First-principles data

I₂PdTe (space group #11), applied [100]–[010] shear of +2.25%; r2SCAN+D3(BJ) (remark: doubtful: this method may have relaxed the cell to another structure than the given one); density of states N(E) averaged over approximately E_F ± 0.2 eV: 0.070 states/eV per atom
magnesium acetylide (MgC₂) (space group #136), -1.5% biaxial strain parallel to (100); PET-OMat-S (machine-learned potential); V/N: 12.8 Å3/atom
Rb₂S₆Tb₃Tl (space group #12), at p = 0.5 GPa; r2SCAN; total magnetic moment per atom: 1.50 μB per atom
AgAu₂Co₃Sb₆ (space group #148); LDA (VWN); calculated bandgap energy: 0.00 eV
Cs₂I₆NaV (space group #164); LDA; V/N: 37.4 Å3/atom
BiFeO₆SrTi (space group #146); TASK (remark: not the ground state); largest atomic spin magnetic moment: 4.222 μ_B
Nb3VSe8 (space group P-6m2); LDA (remark: doubtful); formation enthalpy: -0.83 eV/atom
2H-silicon carbide (space group #186), initially wurtzite; PBEsol+D3(BJ); energy relative to the P3m1 phase: 2.91 meV atom⁻¹
UAuSb2 (space group P4/nmm), +3% biaxial strain in the (001) plane, other dimensions held; r2SCAN+SOC; total magnetic moment per atom: 0.00 μB per atom [experiment: unstrained UAuSb2 (P4/nmm): saturation moment per atom 0.2 μB (1.9 K, spontaneous magnetization)]
Ni₃Pb (space group #221); PET-OMat-S (machine-learned potential); V/N: 13.7 Å3/atom
Ca2IrZnC (space group P4/mmm), at 5 GPa; r2SCAN; volumetric strain: -6.045 %
Ca₂CuO₄Zn (space group #65); TPSS (remark: doubtful: it includes the strain energy of another functional's geometry); formation enthalpy: -1.94 eV/atom
AlCu₆Ti₅ (space group #71), -0.8% biaxial strain parallel to (010); HSE06; calculated bandgap energy: 0.00 eV
BaPb2Te3 (space group P-3m1), +0.5% biaxial strain in the (0001) plane; evGW0@PBEsol; calculated bandgap energy: 1.74 eV
Au₂CdGeTe₄ (space group #38); MACE-MPA-0 (machine-learned potential); G_H: 7.17 GPa; isotropic Young's modulus in the Voigt–Reuss–Hill (VRH) scheme: 20.18 GPa; Hill-averaged Poisson ratio: 0.407; isotropic aggregate V_P: 2.595 km s⁻¹; transverse acoustic velocity v_T in polycrystalline form: 1.028 km s⁻¹; elastic Debye temperature θ_D: 107.8 K
Ni₅Sn₂ (space group #123), same cell size and shape as Pt₅Sn₂; HSE06; second-order elastic constant C33: 59.93 GPa; second-order elastic constant C44: 29.42 GPa; Hill-averaged Poisson ratio: 0.191; isotropic aggregate V_P: 2.963 km s⁻¹; transverse acoustic velocity v_T in polycrystalline form: 1.832 km s⁻¹; elastic Debye temperature θ_D: 232.1 K
θ-alumina (space group #12); HSE06; calculated direct band gap: 6.893 eV [experiment: Al2O3 (α, R-3c): band gap 8.8 eV (direct)]
AuHf₄Pt₃ (space group #6); BEEF-vdW; formation enthalpy: -0.90 eV/atom
TaW₇ (space group #123); GFN1-xTB (tight binding) (remark: without LO-TO splitting); highest-frequency Γ mode without LO–TO splitting: 250 1/cm
PbPd₂Sc₂ (space group #127), +3% biaxial strain in (110), no Poisson relaxation; HSE06; calculated bandgap energy: 0.00 eV
LaO₁₂Sb₂Sn₂Y (space group #157), +2.25% biaxial strain parallel to (0001); TPSS; strain energy: 11.23 meV atom⁻¹; mean in-plane stress σ_∥ (positive = tensile): 5.767 GPa
Ni₅U (space group #216), +3% biaxial strain in (001), no Poisson relaxation; GAM (remark: without LO-TO splitting); highest-frequency Γ mode without LO–TO splitting: 342 1/cm
LaOSe₂Te (space group #129); HSE06; density of states N(E) averaged over approximately E_F ± 0.2 eV: 0.125 states/eV per atom
zinc-blende BeS (space group F-43m), -1.5% biaxial strain in the (111) plane; r2SCAN; V/N: 14.1 Å3/atom